Computed values

PoCl [C2/m] | LDA+SOC (remark: doubtful: it includes the strain energy of another functional's geometry) | E_f -0.52 eV/atom
orthorhombic VAl [Cmcm] | DFT-PBEsol | frequency of the lowest Γ-point optical mode (negative values denote imaginary frequencies) -78.31 cm-1
monoclinic CuAgGa₂Br₈ [C2], pressure: 4.5 GPa | B3PW91 | calculated band-gap energy 3.73 eV
hexagonal YHfPt₄Ge₂ [P-6m2] | DFT-PBEsol | stiffness matrix element C33 272.6 GPa | stiffness matrix element C44 69.82 GPa | Poisson's ratio (Voigt–Reuss–Hill average) 0.328 | longitudinal sound speed in the polycrystalline material 4.312 km/s | isotropic aggregate V_S 2.184 km/s | Debye temperature Θ_D from the average sound velocity 280.7 K
rhombohedral Ni₂SnPbO₆ [R3] | MACE-MPA-0 (machine-learned potential) | isotropic shear modulus μ (Hill approximation) 74.19 GPa | polycrystalline Young's modulus (Hill) 193.6 GPa | largest normal-mode wavenumber at the simulation cell's Brillouin-zone center 591.7 cm-1 | Poisson's ratio (Voigt–Reuss–Hill average) 0.305 | longitudinal sound speed in the polycrystalline material 5.928 km/s | isotropic aggregate V_S 3.142 km/s
monoclinic GaAlBSb₃ [Cm] | DFT (r2SCAN) | DOS near E_F (about ±0.4 eV) 0.045 states/eV per atom | largest normal-mode wavenumber at the simulation cell's Brillouin-zone center 541.3 cm-1
triclinic Mg₃Hf₂Zr₄In₃ [P-1] | vdW-DF3-opt1 (remark: doubtful: it includes the strain energy of another functional's geometry) | mixing enthalpy with respect to P4/mmm MgZr₂In and P4/mmm MgHf₂In -2.021 meV atom⁻¹
monoclinic Ta₂NbCN₂ [Pm], [100]–[010] shear strain: +3% | PET-OMat-S (machine-learned potential) | frequency of the lowest Γ-point optical mode (negative values denote imaginary frequencies) 141.5 cm-1
BeCdGeO4 [I-4] | MACE-MPA-0+D3(BJ) (machine-learned potential) | bulk modulus 95 GPa
monoclinic Ca₂MnNi₂ [C2/m] | DFT (r2SCAN) | isotropic aggregate V_S 2.728 km/s | Debye temperature Θ_D from the average sound velocity 335.9 K
Ca2Br7Cl [P1] | DFT-PBEsol | E_f -1.39 eV/atom
tetragonal indium bismuthide [P4/nmm] | DFT (LDA) | DOS near E_F (about ±0.2 eV) 0.273 states/eV per atom | Fermi-surface average of v_F 5.986 10⁵ m/s
orthorhombic ordered CaTe₀.₂Se₀.₈ [Immm], pressure: 1 GPa | DFT (r2SCAN) (remark: without LO-TO splitting) | highest Γ-point phonon frequency 247 cm-1
W2GeP [P4mm] | DFT (LDA) | E_f -0.18 eV/atom
orthorhombic Eu₄AgAs [Cmmm] | r2SCAN+D3(BJ) | spin polarisation of the electronic states near the Fermi level 68.94 % | isotropic shear modulus μ (Hill approximation) 18.44 GPa | polycrystalline Young's modulus (Hill) 45.02 GPa | largest local magnetic moment (spin contribution) 7.125 Bohr magnetons | Poisson's ratio (Voigt–Reuss–Hill average) 0.221 | longitudinal sound speed in the polycrystalline material 2.664 km/s
monoclinic ordered WSe₁.₅Te₀.₅ [Cm] | rVV10 (remark: doubtful: it relaxed to a cell whose proportions differ from the given one's by over 8%) | largest normal-mode wavenumber at the simulation cell's Brillouin-zone center 274.0 cm-1
tetragonal AlBN₂ [P-4m2], +2% (001) biaxial strain, out-of-plane dimension fixed | PET-OMAD-S (machine-learned potential) | ΔE vs. the undeformed cell 11.82 meV atom⁻¹ | mean in-plane stress (negative in compression) 11.26 GPa
tetragonal Ta₂NbRu [P4/mmm], -1.5% biaxial strain parallel to (100) | PET-OMAD-S (machine-learned potential) | ΔE vs. the undeformed cell 7.067 meV atom⁻¹ | mean in-plane stress (negative in compression) -4.826 GPa
orthorhombic Mg₂NbO₃ [Immm], lattice fixed to that of Mg₂VO₃ | MGGAC | DOS near E_F (about ±0.4 eV) 0.332 states/eV per atom
CaAs2S4 [R-3m] | rev-vdW-DF2 | E_f -0.74 eV/atom
GaAlAsSb [P3m1] | DFT (LDA) | E_f -0.25 eV/atom
tetragonal ordered Sr₀.₅Ca₀.₅La₂CSn [I4/mmm] | BEEF-vdW | DOS near E_F (about ±0.4 eV) 0.373 states/eV per atom
rhombohedral AgNa₂BiBr₆ [R3] | DFT (r2SCAN) | calculated density 4.558 g cm⁻³ | mean nearest-neighbor separation 2.863 Å | lattice parameter a 7.330 Å | unit-cell edge length c 19.78 Å | mean distance between the silver site and the 6 closest atoms 2.887 Å
trigonal CaMn₂Bi₂ [P-3m1] | hybrid DFT (HSE06) (remark: not the ground state) | volume 29.5 Å3/atom
B1 zinc telluride | hybrid DFT (HSE06) | DOS near E_F (about ±0.2 eV) 0.387 states/eV per atom
tetragonal ordered Ga₀.₈Al₀.₂P [I-4], lattice fixed to that of Ga₄AlAs₅ | DFT (LDA) | calculated minimum direct energy gap 1.032 eV
tetragonal MnCuZn₆ [P4/mmm], +2% biaxial strain parallel to (001) | PBEsol+DMFT | maximum long-time d-shell magnetic moment in the paramagnetic phase 2.756 Bohr magnetons | max. d-shell μ_inst 3.023 Bohr magnetons
tetragonal Ti₂TaBi [P4/mmm] | PET-OMat-S (machine-learned potential) | E_f -0.07 eV/atom
rhombohedral CdPtF₆ [R-3] | DFT (r2SCAN) (remark: doubtful: two programs disagree under PBEsol) | mean nearest-neighbor separation 1.979 Å | lattice parameter a 5.105 Å | unit-cell edge length c 14.66 Å | mean distance between the platinum site and the 6 closest atoms 1.943 Å; vs measured: a = 5.116 Å (single crystal, X-ray diffraction)
monoclinic AgBS₂ [C2/c], -3% biaxial strain parallel to (001) | DFT (LDA) | frequency of the lowest Γ-point optical mode (negative values denote imaginary frequencies) 23.81 cm-1
cubic Ba₂ZrMnO₆ [Fm-3m] | PBEsol+SOC (remark: not the ground state) | net spin moment 0.30 μB/atom
orthorhombic SrYGa₂ [Amm2], lattice fixed to that of SrCaGa₂ | WC | DOS near E_F (about ±0.2 eV) 0.780 states/eV per atom | Fermi-surface average of v_F 3.138 10⁵ m/s